Relaxed structures from a DFT study of Mg on Si's site in ZrSiO4 (I41/amd)

They can include metastable forms and reference structures, such as a clean host or a free molecule. Learned potentials proposed many of the starting structures, and made any amorphous part.

A periodic cell (MgO168Si41Zr42, charge +2), relaxed in r2SCAN with forces of up to 0.10 eV/Å left:
252
Lattice="-13.2452 0 5.988 -6.6226 -13.2452 0 3.3113 3.3113 14.9701" pbc="T T T"
O -4.533 -8.23 0.321
Si -3.315 -4.951 0.735
O -6.629 -10.216 0.954
O -6.548 -12.799 1.272
O -3.31 -6.174 1.814
O -3.322 -3.747 1.823
O -9.873 -12.779 1.867
Si -6.623 -4.954 2.233
Zr -3.314 -1.668 2.248
O -6.804 -12.343 2.49
Mg -5.565 -10.317 2.478
O -7.883 -8.202 2.622
O -5.432 -8.341 2.656
O -1.214 -1.682 2.668
O -5.399 -1.621 2.677
O -12.091 -11.589 3.317
O -7.838 -4.972 3.315
O -5.408 -4.989 3.314
Zr -10.117 -11.584 3.716
Si -6.699 -8.263 3.709
Zr -9.94 -4.962 3.738
Zr -3.316 -4.962 3.746
Si -6.624 -1.644 3.742
O -9.937 -9.511 4.147
O -3.324 -7.096 4.141
O -9.937 -7.065 4.156
O -9.942 -2.874 4.173
O -3.317 -2.871 4.159
O -3.298 -0.423 4.163
O -6.648 -9.695 4.512
O -13.245 -9.508 4.81
O -13.254 -7.07 4.813
O -6.634 -7.124 4.836
O -6.615 -2.873 4.805
O -6.639 -0.426 4.82
O -0.086 -0.466 4.874
Si -9.924 -8.289 5.222
Zr -13.247 -4.978 5.222
Zr -6.633 -4.958 5.221
Si -9.933 -1.656 5.246
Si -3.31 -1.653 5.234
Zr -13.298 -11.591 5.266
Zr -6.546 -11.673 5.373
O -8.692 -11.596 5.508
O -11.154 -11.589 5.646
O -4.542 -4.981 5.645
O -2.103 -4.974 5.645
O -17.801 -11.668 5.664
O -15.359 -11.522 5.724
O -11.16 -4.984 5.66
O -8.716 -4.978 5.653
O -15.347 -8.323 6.317
O -11.137 -8.289 6.302
O -8.683 -8.317 6.274
O -4.568 -8.327 6.279
O -11.146 -1.658 6.335
O -8.713 -1.671 6.318
O -2.096 -1.681 6.312
O -4.535 -1.643 6.298
Si -16.604 -11.632 6.745
Si -9.879 -11.592 6.668
Zr -13.228 -8.287 6.716
Si -9.936 -4.989 6.726
Si -3.321 -4.974 6.718
Zr -6.622 -1.661 6.733
Zr -6.624 -8.247 6.772
Zr -13.235 -1.751 6.756
O -6.592 -10.375 7.141
O -6.635 -3.751 7.135
O -13.222 -10.372 7.157
O -13.26 -6.218 7.155
O -6.636 -6.187 7.151
O -13.237 -3.788 7.16
O -6.623 0.438 7.157
O 0.035 0.44 7.205
O -9.867 -10.377 7.749
O -3.238 0.439 7.746
O -16.849 -10.421 7.845
O -9.922 -6.214 7.792
O -3.324 -6.199 7.779
O -9.944 -3.773 7.804
O -3.323 -3.749 7.786
O -9.889 0.417 7.838
Si -13.201 -11.591 8.226
Zr -9.931 -8.292 8.221
Zr -3.307 -8.276 8.231
Zr -16.515 -8.211 8.205
Si -13.25 -5.008 8.234
Si -6.638 -4.959 8.218
Zr -9.925 -1.704 8.236
Zr -3.309 -1.652 8.217
Si -6.586 -11.568 8.267
O -12.026 -8.295 8.644
O -7.834 -8.282 8.648
O -5.403 -1.639 8.643
O -14.469 -8.322 8.652
O -5.409 -8.272 8.65
O -12.024 -1.653 8.684
O -7.84 -1.661 8.651
O -1.213 -1.655 8.653
O -14.437 -11.565 9.287
O -11.988 -11.596 9.292
O -14.475 -4.988 9.297
O -12.03 -5.002 9.3
O -7.856 -4.963 9.291
O -5.416 -4.961 9.274
O -1.192 1.683 9.31
O 1.253 1.687 9.328
O -18.706 -11.936 9.461
Zr -9.895 -11.588 9.704
Si -13.239 -8.3 9.723
Si -6.622 -8.272 9.736
Zr -9.941 -4.995 9.729
Zr -3.324 -4.946 9.689
Si -13.255 -1.66 9.748
Si -6.619 -1.646 9.722
Si 0.004 -1.646 9.732
Zr -16.424 -11.7 9.78
O -16.621 -9.552 10.121
O -9.928 -9.506 10.135
O -9.932 -7.077 10.145
O -3.323 -7.034 10.142
O -3.316 -2.845 10.126
O -3.302 -0.413 10.125
O -9.939 -2.906 10.156
O -9.887 -0.481 10.175
O -13.235 -9.518 10.794
O -6.621 -9.489 10.808
O -13.259 -7.078 10.788
O -6.633 -7.046 10.792
O -13.241 -2.892 10.804
O -6.625 -2.862 10.792
O -6.631 -0.419 10.789
O 0.014 -0.42 10.799
Si -16.584 -8.325 11.203
Si -9.934 -8.292 11.223
Si -3.329 -8.246 11.225
Zr -13.249 -4.985 11.218
Zr -6.641 -4.955 11.202
Si -9.929 -1.705 11.245
Si -3.311 -1.629 11.207
Zr -6.558 1.653 11.248
Zr 0.024 1.668 11.254
O -11.165 -4.983 11.646
O -8.729 -4.973 11.643
O -4.554 -4.892 11.583
O -2.098 -4.889 11.591
O -4.501 1.666 11.649
O -2.069 1.669 11.645
O -17.722 -11.606 11.665
O -15.295 -11.61 11.66
O 2.107 1.71 11.697
O -15.359 -8.317 12.271
O -11.158 -8.291 12.29
O -8.718 -8.284 12.301
O -4.551 -8.248 12.292
O -11.162 -1.66 12.296
O -8.714 -1.681 12.313
O -4.533 -1.613 12.277
O -2.09 -1.623 12.279
Si -3.33 -4.877 12.633
Zr -13.252 -8.287 12.714
Zr -6.626 -8.274 12.721
Si -9.946 -4.971 12.72
Zr -13.253 -1.704 12.746
Zr -6.619 -1.652 12.719
Zr -0.002 -1.649 12.718
Si -3.282 1.677 12.722
Si -9.88 1.65 12.753
O -13.253 -6.201 13.132
O -6.641 -6.182 13.132
O -13.248 -3.768 13.138
O -6.659 -3.739 13.127
O -13.237 -10.373 13.151
O -6.622 -10.36 13.162
O -6.608 0.441 13.153
O 0.01 0.446 13.161
O -3.34 -6.112 13.658
O -3.336 -3.681 13.729
O -16.529 -10.369 13.805
O -9.918 -10.354 13.799
O -9.943 -6.189 13.794
O -9.95 -3.749 13.792
O -9.909 0.432 13.813
O -3.293 0.462 13.798
Zr -9.939 -8.27 14.22
Zr -3.328 -8.133 14.242
Si -13.253 -4.986 14.21
Si -6.672 -4.958 14.193
Zr -9.93 -1.657 14.231
Zr -3.312 -1.609 14.208
Si -6.614 1.657 14.232
Si 0.009 1.667 14.233
O -14.471 -8.277 14.63
O -12.034 -8.278 14.639
O -12.022 -1.66 14.646
O -7.842 -1.642 14.646
O -5.402 -1.641 14.64
O -1.219 -1.644 14.634
O -7.84 -8.267 14.681
O -5.395 -8.293 14.651
O -14.477 -4.973 15.268
O -12.038 -4.972 15.286
O -7.874 -4.977 15.286
O -5.453 -4.935 15.257
O -7.834 1.66 15.308
O -5.395 1.664 15.301
O -1.208 1.682 15.311
O 1.226 1.661 15.314
Zr -3.378 -4.91 15.569
Si -13.256 -8.274 15.711
Si -6.598 -8.27 15.725
Zr -9.959 -4.958 15.713
Si -6.622 -1.636 15.714
Zr -3.311 1.671 15.721
Zr -9.911 1.674 15.76
O -16.56 -9.471 16.142
O -9.97 -7.048 16.149
O -9.937 -2.866 16.143
O -3.304 -2.842 16.117
O -9.969 -9.489 16.15
O -9.933 -0.419 16.16
O -3.303 -0.407 16.15
O -13.259 -9.488 16.793
O -13.261 -7.053 16.782
O -6.576 -7.068 16.827
O -13.244 -2.866 16.79
O -6.635 -2.858 16.785
O -6.622 -0.424 16.796
Si -10.012 -8.268 17.208
Zr -13.257 -4.96 17.198
Zr -6.648 -4.935 17.192
Si -9.937 -1.647 17.218
Zr -6.618 1.665 17.229
O -11.167 -4.971 17.637
O -8.726 -4.975 17.636
O -4.531 1.663 17.643
O -8.709 1.717 17.683
O -11.197 -8.269 18.311
O -15.354 -8.243 18.284
O -11.153 -1.651 18.294
O -8.717 -1.658 18.292
Zr -13.292 -8.275 18.708
Si -9.947 -4.974 18.705
Si -9.925 1.724 18.771
O -13.291 -6.186 19.133
O -13.23 -3.743 19.132
O -6.603 2.884 19.155
O -9.923 0.454 19.799
O -9.934 2.91 19.899
Si -13.257 -4.963 20.2
O -12.021 -1.649 20.636

A periodic cell (MgO168Si41Zr42, charge +2), relaxed in r2SCAN with forces of up to 0.11 eV/Å left:
252
Lattice="-13.2452 0 5.988 -6.6226 -13.2452 0 3.3113 3.3113 14.9701" pbc="T T T"
O -4.54 -8.257 0.327
Si -3.317 -4.954 0.73
O -6.698 -10.224 0.938
O -6.531 -12.803 1.263
O -3.32 -6.178 1.808
O -3.319 -3.749 1.817
O -9.874 -12.781 1.859
Si -6.626 -4.956 2.227
Zr -3.313 -1.669 2.24
Mg -5.5 -10.336 2.336
O -6.818 -12.384 2.496
O -7.881 -8.219 2.627
O -5.433 -8.396 2.667
O -1.216 -1.685 2.661
O -5.4 -1.63 2.67
O -12.09 -11.59 3.31
O -7.842 -4.973 3.306
O -5.408 -4.98 3.305
Zr -10.114 -11.586 3.704
Si -6.698 -8.281 3.719
Zr -9.941 -4.965 3.732
Zr -3.319 -4.961 3.743
Si -6.625 -1.648 3.736
O -9.938 -9.516 4.143
O -9.948 -7.069 4.147
O -3.327 -7.097 4.134
O -9.939 -2.876 4.166
O -3.318 -2.871 4.153
O -3.302 -0.424 4.154
O -6.681 -9.639 4.636
O -13.253 -9.511 4.803
O -13.254 -7.075 4.807
O -6.624 -7.106 4.813
O -6.62 -2.875 4.8
O -6.633 -0.429 4.812
O -0.076 -0.456 4.862
Si -9.93 -8.291 5.215
Zr -13.249 -4.982 5.216
Zr -6.634 -4.965 5.216
Si -9.934 -1.66 5.241
Si -3.311 -1.652 5.228
Zr -13.295 -11.595 5.257
Zr -6.549 -11.657 5.38
O -8.694 -11.601 5.5
O -11.155 -11.591 5.637
O -8.721 -4.984 5.646
O -4.541 -4.978 5.639
O -2.105 -4.975 5.639
O -17.81 -11.647 5.676
O -15.357 -11.549 5.704
O -11.162 -4.984 5.654
O -15.353 -8.315 6.314
O -11.145 -8.298 6.293
O -8.696 -8.3 6.272
O -4.562 -8.327 6.275
O -11.146 -1.67 6.329
O -8.713 -1.669 6.311
O -2.095 -1.678 6.303
O -4.536 -1.646 6.291
Si -16.59 -11.647 6.734
Si -9.881 -11.596 6.661
Zr -13.229 -8.291 6.71
Zr -6.626 -8.263 6.743
Si -9.939 -4.992 6.721
Si -3.322 -4.975 6.714
Zr -13.235 -1.75 6.75
Zr -6.622 -1.666 6.727
O -6.638 -6.194 7.138
O -6.639 -3.756 7.131
O -13.237 -10.378 7.152
O -6.592 -10.383 7.156
O -13.26 -6.222 7.15
O -13.241 -3.79 7.152
O -6.623 0.434 7.151
O 0.034 0.435 7.199
O -9.864 -10.38 7.739
O -3.241 0.437 7.739
O -16.799 -10.426 7.833
O -9.933 -6.216 7.788
O -3.326 -6.2 7.775
O -9.943 -3.776 7.798
O -3.323 -3.749 7.78
O -9.896 0.412 7.836
Si -13.204 -11.596 8.221
Zr -9.929 -8.296 8.214
Zr -3.312 -8.279 8.223
Zr -16.509 -8.21 8.209
Si -13.253 -5.01 8.227
Si -6.641 -4.97 8.209
Zr -9.928 -1.709 8.23
Zr -3.311 -1.652 8.209
Si 0.036 1.664 8.269
O -14.468 -8.317 8.646
O -12.025 -8.302 8.635
O -7.835 -8.288 8.636
O -5.412 -8.276 8.64
O -7.843 -1.661 8.647
O -1.215 -1.658 8.647
O -5.405 -1.644 8.636
O -12.025 -1.656 8.677
O -14.439 -11.578 9.287
O -11.987 -11.596 9.285
O -14.478 -4.991 9.288
O -12.033 -4.998 9.293
O -7.858 -4.973 9.283
O -5.419 -4.968 9.267
O -1.193 1.669 9.31
O 1.251 1.673 9.33
O -18.746 -11.872 9.44
Zr -9.893 -11.589 9.696
Si -13.236 -8.301 9.717
Si -6.624 -8.278 9.725
Zr -9.943 -5 9.723
Zr -3.327 -4.95 9.682
Si -13.256 -1.655 9.74
Si -6.62 -1.65 9.716
Si 0.002 -1.651 9.727
Zr -16.426 -11.699 9.779
O -16.601 -9.553 10.118
O -9.929 -9.509 10.129
O -9.937 -7.08 10.138
O -3.324 -7.036 10.135
O -9.939 -2.907 10.148
O -3.319 -2.848 10.12
O -3.306 -0.416 10.119
O -9.903 -0.48 10.171
O -13.239 -9.52 10.787
O -6.623 -9.495 10.799
O -13.254 -7.078 10.78
O -6.635 -7.053 10.784
O -13.244 -2.889 10.797
O -6.628 -2.868 10.784
O -6.629 -0.424 10.783
O 0.012 -0.427 10.797
Si -16.58 -8.325 11.199
Si -9.936 -8.295 11.215
Si -3.329 -8.25 11.215
Zr -13.25 -4.985 11.21
Zr -6.644 -4.962 11.193
Si -9.933 -1.707 11.239
Si -3.313 -1.632 11.2
Zr -6.558 1.651 11.241
Zr 0.022 1.664 11.249
O -11.166 -4.982 11.64
O -8.732 -4.977 11.636
O -4.557 -4.893 11.576
O -2.1 -4.891 11.583
O -4.502 1.662 11.641
O -2.072 1.664 11.64
O -17.72 -11.605 11.653
O -15.296 -11.617 11.655
O 2.106 1.706 11.693
O -15.355 -8.311 12.265
O -11.16 -8.296 12.283
O -8.722 -8.286 12.294
O -4.549 -8.252 12.285
O -11.164 -1.666 12.292
O -8.715 -1.68 12.303
O -4.535 -1.618 12.272
O -2.094 -1.627 12.274
Si -3.332 -4.881 12.624
Zr -13.254 -8.288 12.708
Zr -6.632 -8.278 12.712
Si -9.948 -4.974 12.714
Zr -13.254 -1.702 12.735
Zr -6.623 -1.656 12.711
Zr -0.005 -1.655 12.713
Si -9.883 1.648 12.748
Si -3.284 1.674 12.715
O -13.237 -10.377 13.145
O -13.254 -6.201 13.125
O -6.642 -6.187 13.125
O -13.251 -3.769 13.131
O -6.666 -3.742 13.119
O -6.606 0.438 13.147
O -6.627 -10.364 13.153
O 0.01 0.44 13.157
O -3.338 -6.114 13.65
O -3.339 -3.686 13.725
O -16.531 -10.371 13.8
O -9.921 -10.358 13.793
O -9.949 -6.192 13.787
O -9.95 -3.752 13.786
O -9.915 0.429 13.806
O -3.296 0.459 13.792
Zr -9.94 -8.273 14.213
Zr -3.344 -8.142 14.23
Si -13.256 -4.988 14.203
Si -6.682 -4.961 14.184
Zr -9.932 -1.658 14.223
Zr -3.314 -1.611 14.201
Si -6.616 1.654 14.226
Si 0.009 1.664 14.225
O -14.473 -8.28 14.624
O -12.035 -8.281 14.633
O -5.405 -8.307 14.633
O -12.025 -1.664 14.641
O -7.844 -1.646 14.638
O -5.403 -1.65 14.634
O -1.223 -1.644 14.631
O -7.847 -8.27 14.675
O -5.462 -4.928 15.249
O -14.478 -4.975 15.263
O -12.042 -4.974 15.28
O -7.879 -4.981 15.28
O -7.836 1.655 15.301
O -5.397 1.661 15.295
O -1.208 1.677 15.304
O 1.226 1.661 15.306
Zr -3.397 -4.914 15.564
Si -13.258 -8.277 15.704
Si -6.602 -8.273 15.714
Zr -9.963 -4.964 15.707
Si -6.624 -1.641 15.707
Zr -3.312 1.672 15.714
Zr -9.914 1.671 15.753
O -16.561 -9.476 16.135
O -9.966 -9.492 16.144
O -9.973 -7.052 16.143
O -9.938 -2.871 16.136
O -3.3 -2.852 16.118
O -3.31 -0.411 16.141
O -9.935 -0.422 16.154
O -13.26 -9.491 16.787
O -13.263 -7.058 16.777
O -6.578 -7.072 16.816
O -13.246 -2.87 16.786
O -6.637 -2.862 16.779
O -6.623 -0.428 16.788
Si -10.013 -8.272 17.202
Zr -13.26 -4.964 17.194
Zr -6.649 -4.941 17.188
Si -9.939 -1.651 17.21
Zr -6.621 1.663 17.221
O -11.172 -4.969 17.632
O -8.727 -4.981 17.631
O -4.533 1.663 17.637
O -8.71 1.709 17.675
O -11.197 -8.275 18.303
O -15.357 -8.249 18.279
O -11.154 -1.658 18.288
O -8.72 -1.661 18.285
Zr -13.293 -8.278 18.699
Si -9.95 -4.978 18.698
Si -9.925 1.718 18.764
O -13.287 -6.192 19.131
O -13.248 -3.748 19.133
O -6.615 2.882 19.151
O -9.923 0.449 19.793
O -9.929 2.905 19.891
Si -13.266 -4.97 20.199
O -12.024 -1.657 20.632

A periodic cell (MgO168Si41Zr42, charge -2), relaxed in r2SCAN with forces of up to 0.11 eV/Å left:
252
Lattice="-13.2452 0 5.988 -6.6226 -13.2452 0 3.3113 3.3113 14.9701" pbc="T T T"
O -4.515 -8.253 0.308
Si -3.31 -4.967 0.748
O -6.624 -12.902 0.95
O -6.622 -10.278 0.949
O -9.924 -12.818 1.819
O -3.307 -6.186 1.821
O -3.314 -3.747 1.82
Mg -6.628 -11.589 2.245
Si -6.621 -4.968 2.241
Zr -3.295 -1.643 2.245
O -7.848 -8.287 2.672
O -5.395 -8.286 2.671
O -5.397 -1.656 2.668
O -1.226 -1.648 2.672
O -12.041 -11.59 3.326
O -7.84 -4.962 3.318
O -5.402 -4.961 3.317
O -7.938 -11.589 3.542
Si -6.622 -8.278 3.732
Zr -9.932 -4.973 3.739
Zr -3.311 -4.966 3.734
Si -6.613 -1.656 3.742
Zr -9.882 -11.59 3.812
O -9.959 -9.481 4.184
O -9.929 -7.048 4.178
O -3.314 -7.045 4.177
O -9.92 -2.882 4.155
O -3.309 -2.888 4.176
O -3.336 -0.453 4.182
O -13.245 -9.495 4.818
O -6.623 -9.461 4.844
O -13.24 -7.059 4.816
O -6.623 -7.045 4.799
O -6.615 -2.876 4.812
O -0.001 -0.471 4.843
O -6.621 -0.44 4.819
Zr -13.242 -11.589 5.234
Zr -6.628 -11.589 5.221
Zr -6.623 -4.967 5.234
Si -9.922 -1.663 5.23
Si -3.318 -1.668 5.247
Si -9.941 -8.267 5.25
Zr -13.243 -4.966 5.253
O -17.741 -11.59 5.635
O -15.324 -11.589 5.677
O -11.18 -11.587 5.706
O -11.148 -4.967 5.663
O -8.712 -4.961 5.665
O -4.533 -4.966 5.664
O -2.089 -4.967 5.665
O -8.732 -11.587 5.788
O -15.327 -8.279 6.304
O -11.158 -8.266 6.327
O -8.724 -8.27 6.328
O -4.522 -8.271 6.326
O -11.137 -1.682 6.296
O -8.704 -1.656 6.302
O -4.536 -1.669 6.323
O -2.102 -1.663 6.324
Si -16.555 -11.588 6.745
Zr -13.249 -8.283 6.742
Zr -6.625 -8.285 6.731
Si -9.932 -4.96 6.738
Si -3.311 -4.966 6.731
Zr -6.627 -1.652 6.739
Zr -13.244 -1.599 6.672
Si -9.975 -11.585 6.79
O -13.245 -10.368 7.169
O -6.631 -10.353 7.185
O -13.245 -6.2 7.168
O -6.63 -6.188 7.153
O -13.245 -3.764 7.153
O -6.628 -3.747 7.158
O -6.623 0.433 7.169
O -0.007 0.421 7.185
O -16.567 -10.362 7.807
O -9.935 -6.18 7.811
O -3.309 -6.184 7.805
O -9.93 -3.744 7.812
O -3.314 -3.748 7.804
O -9.944 0.43 7.805
O -9.983 -10.361 7.858
O -3.361 0.435 7.855
Si -13.254 -11.59 8.241
Si -6.63 -11.589 8.23
Zr -16.569 -8.29 8.234
Zr -9.938 -8.272 8.246
Zr -3.31 -8.277 8.244
Si -13.245 -4.968 8.229
Si -6.63 -4.97 8.224
Zr -3.316 -1.651 8.241
Zr -9.948 -1.639 8.232
O -14.468 -8.276 8.66
O -12.027 -8.275 8.67
O -7.848 -8.273 8.665
O -5.401 -8.274 8.664
O -7.847 -1.661 8.656
O -5.408 -1.659 8.664
O -1.224 -1.66 8.66
O -12.018 -1.647 8.66
O -14.459 -11.59 9.318
O -12.03 -11.589 9.316
O -14.463 -4.973 9.307
O -12.026 -4.975 9.307
O -7.846 -4.97 9.301
O -5.407 -4.971 9.289
O -1.227 1.656 9.31
O 1.22 1.657 9.297
O -18.561 -11.59 9.528
Si -13.253 -8.276 9.734
Si -6.624 -8.277 9.731
Zr -9.937 -4.961 9.728
Zr -3.31 -4.958 9.71
Si -13.245 -1.655 9.72
Si -6.632 -1.656 9.73
Si 0 -1.657 9.724
Zr -16.618 -11.588 9.794
Zr -3.324 1.659 9.751
O -3.313 -2.864 10.143
O -16.534 -9.481 10.171
O -9.929 -9.491 10.174
O -9.933 -7.052 10.162
O -3.31 -7.052 10.151
O -9.937 -2.886 10.164
O -9.911 -0.452 10.17
O -3.31 -0.432 10.17
O -13.245 -9.491 10.812
O -6.626 -9.501 10.797
O -13.25 -7.057 10.806
O -6.626 -7.054 10.798
O -13.245 -2.888 10.787
O -6.633 -2.878 10.799
O -6.624 -0.442 10.808
O -0.003 -0.439 10.796
Zr -13.256 -11.589 11.216
Si -16.551 -8.265 11.236
Si -9.93 -8.269 11.238
Si -3.311 -8.273 11.231
Zr -13.245 -4.964 11.223
Zr -6.626 -4.967 11.217
Si -9.928 -1.666 11.235
Si -3.311 -1.656 11.231
Zr -0.003 1.654 11.215
O -8.717 -4.969 11.65
O -4.535 -4.916 11.604
O -2.086 -4.916 11.604
O -15.312 -11.59 11.691
O -11.155 -4.972 11.653
O -4.533 1.657 11.659
O -2.095 1.655 11.658
O -17.766 -11.589 11.773
O -15.332 -8.264 12.312
O -11.153 -8.27 12.305
O -8.712 -8.27 12.31
O -4.547 -8.272 12.276
O -11.144 -1.663 12.312
O -8.71 -1.668 12.31
O -4.533 -1.658 12.297
O -2.087 -1.658 12.297
Zr -13.243 -8.277 12.728
Zr -6.613 -8.278 12.731
Si -9.934 -4.971 12.724
Si -3.31 -4.928 12.671
Zr -6.62 -1.656 12.725
Zr 0.002 -1.658 12.72
Zr -13.246 -1.646 12.717
Si -3.314 1.653 12.731
Si -9.897 1.654 12.771
O -6.626 -10.379 13.136
O -13.236 -6.186 13.147
O -6.628 -6.178 13.136
O -13.238 -3.745 13.14
O -6.632 -3.745 13.137
O -0.009 0.431 13.137
O -13.232 -10.366 13.153
O -6.612 0.432 13.151
O -3.311 -6.171 13.672
O -16.506 -10.366 13.836
O -9.935 -10.368 13.798
O -9.936 -6.191 13.796
O -9.933 -3.754 13.797
O -3.31 -3.722 13.756
O -9.884 0.428 13.836
O -3.311 0.433 13.799
Zr -9.931 -8.28 14.229
Zr -3.31 -8.277 14.239
Si -13.237 -4.963 14.213
Si -6.632 -4.963 14.213
Zr -9.931 -1.666 14.23
Zr -3.309 -1.663 14.233
Si -0.008 1.649 14.212
Si -6.608 1.655 14.218
O -14.462 -8.272 14.649
O -12.025 -8.277 14.647
O -5.438 -8.279 14.618
O -12.022 -1.66 14.648
O -7.839 -1.669 14.649
O -5.404 -1.658 14.642
O -1.215 -1.65 14.642
O -7.855 -8.279 14.663
O -14.46 -4.964 15.276
O -12.02 -4.965 15.289
O -7.852 -4.972 15.284
O -5.418 -4.944 15.279
O 1.206 1.63 15.278
O -7.823 1.654 15.293
O -5.39 1.654 15.292
O -1.228 1.658 15.283
Si -13.243 -8.278 15.722
Si -6.622 -8.28 15.73
Zr -9.928 -4.974 15.722
Zr -3.31 -5.025 15.651
Si -6.618 -1.666 15.719
Zr -9.924 1.645 15.718
Zr -3.303 1.656 15.724
O -9.942 -9.498 16.145
O -9.943 -7.061 16.145
O -9.932 -2.888 16.145
O -3.31 -2.86 16.133
O -9.933 -0.457 16.144
O -3.311 -0.425 16.149
O -16.557 -9.499 16.151
O -13.243 -9.503 16.785
O -13.244 -7.052 16.784
O -6.614 -7.053 16.79
O -13.24 -2.876 16.784
O -6.621 -2.881 16.794
O -6.614 -0.442 16.785
Si -9.937 -8.28 17.224
Zr -13.239 -4.966 17.206
Zr -6.607 -4.983 17.217
Si -9.932 -1.671 17.22
Zr -6.612 1.652 17.206
O -11.147 -4.967 17.64
O -8.711 -4.966 17.639
O -11.157 1.602 17.6
O -8.707 1.601 17.601
O -4.523 1.657 17.641
O -15.32 -8.273 18.264
O -11.167 -8.278 18.285
O -11.155 -1.669 18.286
O -8.709 -1.669 18.287
Zr -13.251 -8.279 18.72
Si -9.927 -4.966 18.713
Si -9.932 1.614 18.666
O -13.239 -6.176 19.123
O -13.233 -3.744 19.125
O -6.618 2.864 19.123
O -9.933 0.406 19.747
O -9.933 2.86 19.663
Si -13.233 -4.961 20.201
O -12.027 -1.662 20.63
